Computed values

Q: What does WC give for ZrScCo₄Al₂ (P4/mmm, #123) (remark: doubtful: it includes the strain energy of another functional's geometry)?
A: The formation energy is -0.5 eV/atom.

Task: estimate the SCAN result for Ge₆AsNO₈F₆ (R3, #146) (remark: doubtful: it includes the strain energy of another functional's geometry).
Answer: ΔH_mix relative to Ge₃NO₄F₃ (R3) and Ge₃AsO₄F₃ (R3) 7.141 meV per atom

Task: estimate the r²SCAN result for indium-site zirconium in chalcopyrite silver indium disulfide (1 in every 8 substituted).
Answer: unit-cell edge length a 5.875 Å, lattice parameter c 11.46 Å, mean dopant–neighbour distance over the 4 closest atoms 2.462 Å and relative change in volume per atom 0.432 %

Q: What does r²SCAN give for neutral antisite zinc on the magnesium sublattice in MgTiZn₆ (P4/mmm, #123) (32-atom simulation cell)?
A: The density of states within about 0.4 eV of the Fermi energy is 0.512 states/eV per atom.

Task: estimate the HSE06 result for a neutral Ge-on-As antisite in La4GeAsS2 (P2/m) (32-atom cell, from the pure elements) (remark: doubtful: it includes the strain energy of another functional's geometry).
Answer: formation enthalpy 1.8 eV

Q: What does PBEsol give for copper-site antimony in Ba₂CuO₃ (Immm, #71) (1 in every 5 substituted)?
A: The substitutional energy is -0.6 eV.

Task: estimate the PET-OMAD-S (machine-learned potential) result for the (010) face of Y₂Hf₂N₃ (C2/m, #12) (slab thickness = 5.0 Å).
Answer: surface energy γ 1.9 J/m^2

Q: What does PBEsol give for tin-site bismuth in SrMgAlSn₂ (I-4m2, #119) (1 in every 10 substituted)?
A: The density of states within about 0.4 eV of the Fermi energy is 0.364 states/eV per atom.

Q: What does r²SCAN give for Ru substituting for Hf in cotunnite HfO2 (Pnma) (1 in 8) (remark: doubtful: differences from other cells or methods may come from unequal k-meshes, smearings or other settings)?
A: The maximum site-projected spin moment is 1.289 μ_B.

Task: estimate the PET-OMat-S (machine-learned potential) result for NbC (columbium carbide) (P-6m2, #187).
Answer: cell volume per atom 12 Å3/atom
In the lab, NbC (Fm-3m) shows a volume of 11.16 Å³/atom (diffraction).

Q: What does HLE17 give for molybdenum-site indium (site 4 of 4) in Mo₂S₃Te (Pmm2, #25) (1 in every 8 substituted)?
A: The theoretical widest DOS gap near the Fermi level EF is 0.615 eV and the theoretical energy of the lowest unoccupied state relative to the highest occupied state is 0.000 eV.

Q: What does r²SCAN give for a neutral vacant silicon site in K₃SiTe₃ (C2/m, #12) (relative to the pure elements, supercell of 28 atoms)?
A: The formation enthalpy is 2.8 eV.

Q: What does rVV10 give for an atomically thin sheet of HRhS₂ (Pmn2₁, #31) (2-layer)?
A: The CBM depth below vacuum is 5.1 eV.

Q: What does PBEsol give for the (110) face of MoRh₂Zn (P4/mmm, #123) (slab thickness = 7.9 Å)?
A: The surface energy γ is 2.6 J/m^2.

Q: What does r2SCAN+SOC give for a neutral Ir vacancy in Ti2Ir2Sn (P4/mbm) (30-atom cell, from the pure elements) (remark: doubtful: it includes the strain energy of another functional's geometry)?
A: The formation enthalpy is 2.4 eV.

Task: estimate the rVV10 result for InAlS3 (Cmc21).
Answer: bulk modulus K 40 GPa

Q: What does r2SCAN+SOC give for germanium-site arsenic (site 1 of 3) in SnGe₇ (R3, #146) (1 in every 28 substituted) (remark: doubtful: it includes the strain energy of another functional's geometry)?
A: The substitutional energy is 0.0 eV.

Task: estimate the optB88-vdW result for La₂Rh₄GaSn₃ (P-4m2, #115).
Answer: density of states within about 0.4 eV of the Fermi energy 0.724 states/eV per atom

Task: estimate the MS1 result for CaMgNbN₃ (C2, #5).
Answer: cell volume per atom 14 Å3/atom

Task: estimate the MS0 result for a neutral hafnium self-interstitial in Hf₅S₆Se₂Te₂ (Cm, #8) (relative to the pure elements, supercell of 30 atoms) (remark: doubtful: it includes the strain energy of another functional's geometry).
Answer: formation enthalpy -0.4 eV

Task: estimate the AM05 result for CsCl-type CsAu (Pm-3m).
Answer: cell volume per atom 38 Å3/atom
As measured, CsAu (Pm-3m) has a volume of 38.60 Å³/atom (293 K, diffraction).

Q: What does HLE16 give for a neutral Ag vacancy in CsAgSe4 (P212121) (24-atom cell)?
A: The theoretical widest DOS gap near the Fermi level EF is 1.479 eV and the theoretical energy of the lowest unoccupied state relative to the highest occupied state is 0.000 eV.
Measurements on undoped CsAgSe4 (P212121) find a band gap of 1.63 eV (optical diffuse reflectance).

Q: What does HSE06 give for neutral antisite gold on the rhodium sublattice in Y₃Rh₂AuIn₃ (P31m, #157) (relative to the pure elements, supercell of 27 atoms) (remark: doubtful: it includes the strain energy of another functional's geometry)?
A: The formation enthalpy is 0.0 eV.

Task: estimate the vdW-DF-C09 result for the (10-10) face of Y₃IrAg₂ (P-3m1, #164) (slab thickness = 4.3 Å).
Answer: density of states within about 0.2 eV of the Fermi energy 0.795 states/eV per atom

Q: What does r²SCAN give for the (110) surface of K3NbSe2Te2 (Fmm2) (16.2 Å film)?
A: The CBM depth below vacuum is 3.7 eV.

Task: estimate the HSE06 result for the (001) surface of Au8ZnAl2 (P-1) (19.8 Å film) (remark: doubtful: the cells may differ in a second way, such as a distortion that only some of them made, so their differences needn't come from the stated change).
Answer: density of states within about 0.2 eV of the Fermi energy 0.251 states/eV per atom

Task: estimate the rVV10 result for CoRhTe₂Br₂ (Pm, #6) (remark: doubtful).
Answer: electron band mass 0.75 m₀

Q: What does vdW-DF-cx give for a neutral vacant magnesium site in MgCdZn₂O₄ (Pmm2, #25) (32-atom simulation cell)?
A: The cell spin magnetic moment is 1.999 μ_B and the maximum site-projected spin moment is 0.346 μ_B.

Q: What does HSE06 give for the (10-10) surface of La3CrAl3Ge2 (P-62m) (18.6 Å film)?
A: The theoretical energy gap is 0.0 eV.

Q: What does r²SCAN give for Cd₃ZnSe₃Te (R3m, #160)?
A: The unit-cell edge length a is 8.644 Å and the lattice parameter c is 10.65 Å.

Task: estimate the HSE06+D3(BJ) result for selenium-site iodine (next to 1 Ga and 2 In) in In₃GaSe₂S₂ (Cm, #8) (1 in every 6 substituted).
Answer: theoretical widest DOS gap near the Fermi level EF 1.145 eV and theoretical energy of the lowest unoccupied state relative to the highest occupied state 0.000 eV

Q: What does r²SCAN give for the (100) surface of La2RhAl4Ge2 (I4/mmm) (8.5 Å film)?
A: The average nearest-neighbor distance is 2.685 Å, the film thickness measured between the outermost atomic centers is 6.684 Å and the shortest interatomic distance d_min is 2.400 Å.